DFT results

AlGaIn2S6 (R3) (at 1 GPa) was studied in GW (G0W0@PBE), where its calculated minimum vertical band gap equals 1.640 eV.

Within HSE06@PBE, MoWS2Se2 (P3m1) (-1% uniaxial strain along [11-20]) is found to have a calculated minimum vertical band gap of 2.165 eV. Experiment gives MoWS2Se2 (alloy, P63/mmc) an optical gap of 1.74 eV (nanostructure, UV-Vis absorbance).

Within PBE0@PBE, In2AlGaO6 (R3) (-1% biaxial strain in the (0001) plane) is found to have a calculated minimum vertical band gap of 4.330 eV.

Within HSE06@PBE, a two-dimensional (2D) nanosheet of W2Se3S (+1% biaxial strain in its plane) is found to have a calculated minimum vertical band gap of 1.947 eV.

Within HSEsol, CuLaOS (P4/nmm) (+3% uniaxial strain along [110]) is found to have a calculated minimum vertical band gap of 2.767 eV. When unstrained CuLaOS (ZrCuSiAs type, P4/nmm) is measured, the band gap is 3.1 eV (direct).

Zn2SeS (P-4m2) was studied in HSE06 hybrid DFT, where its calculated minimum vertical band gap equals 2.491 eV.

Within HSE06@PBE, Ba2BiTaS6 (Fm-3m) (at 4 GPa) is found to have a calculated minimum vertical band gap of 1.891 eV.

elpasolite LaNaCs2Cl6 was studied in PBE0@PBE (remark: doubtful: the result may have an error that comes from the set-up or the analysis), where its calculated minimum vertical band gap equals 9.142 eV.

BeO (P4_2/mnm) (-2% biaxial strain in the (001) plane) was studied in DFT (PBE), where its calculated minimum vertical band gap equals 7.345 eV. As measured, unstrained BeO (P63mc) has a band gap of 10.4 eV.

TiZr2HfO8 (Pm) was studied in GW (G0W0@PBE), where its calculated minimum vertical band gap equals 5.725 eV.

Within r2SCAN0, Sr2CaF6 (Immm) (+3.6% biaxial strain in the (001) plane) is found to have a calculated minimum vertical band gap of 10.12 eV.

A sheet of Cd2PCl (+2.4% uniaxial strain in its plane, at right angles to a shortest lattice vector, other dimensions held) was studied in HSEsol, where its calculated minimum vertical band gap equals 0.679 eV.

Within DFT (PBE), In2PAs (P3m1) (-1% uniaxial strain along [0001]) is found to have a calculated minimum vertical band gap of 0.210 eV.

AlB3As4 (P-43m) was studied in HSE06 hybrid DFT, where its calculated minimum vertical band gap equals 1.589 eV.

Within DFT-LDA, a two-dimensional (2D) nanosheet of BiOI (+1% uniaxial strain along a shortest lattice vector) is found to have a calculated minimum vertical band gap of 1.880 eV.

Within HSE06@PBE, Mo2W2S7Se (Pm) (-3% uniaxial strain along [010]) is found to have a calculated minimum vertical band gap of 1.731 eV.

Al2GaN3 (P3m1) (P3m1 order with 17% unlike pairs) was studied in DFT-LDA, where its calculated minimum vertical band gap equals 2.964 eV. When Al2GaN3 (alloy, P63mc) is measured, the band gap is 4.87 eV (film, optical transmittance and reflectance).

Ag3PS3 (R3c) was studied in HSE06@PBE, where its calculated minimum vertical band gap equals 2.590 eV.

A two-dimensional (2D) nanosheet of MoWSe4 (+1.6% biaxial strain in its plane) was studied in HSE06@PBE, where its calculated minimum vertical band gap equals 1.840 eV.

Within HSE06@PBE, hexagonal BaBr2 is found to have a calculated minimum vertical band gap of 4.970 eV.

A two-dimensional (2D) nanosheet of WTe2 (+1.5% biaxial strain in its plane) was studied in HSE06@PBE (remark: doubtful: the step to a band edge, which was taken from another method's bands, may not hold here), where its calculated minimum vertical band gap equals 1.431 eV.

Within HSE06@PBE, Mg6S4SeTe (P3m1) is found to have a calculated minimum vertical band gap of 1.982 eV.

Within HSE06@PBE, Ag4Na4SeSTe2 (I4mm) is found to have a calculated minimum vertical band gap of 0.939 eV.

Within PBEsol+D3, a two-dimensional (2D) nanosheet of GaIn3Te4 (+3% biaxial strain in its plane) is found to have a calculated minimum vertical band gap of 0.839 eV.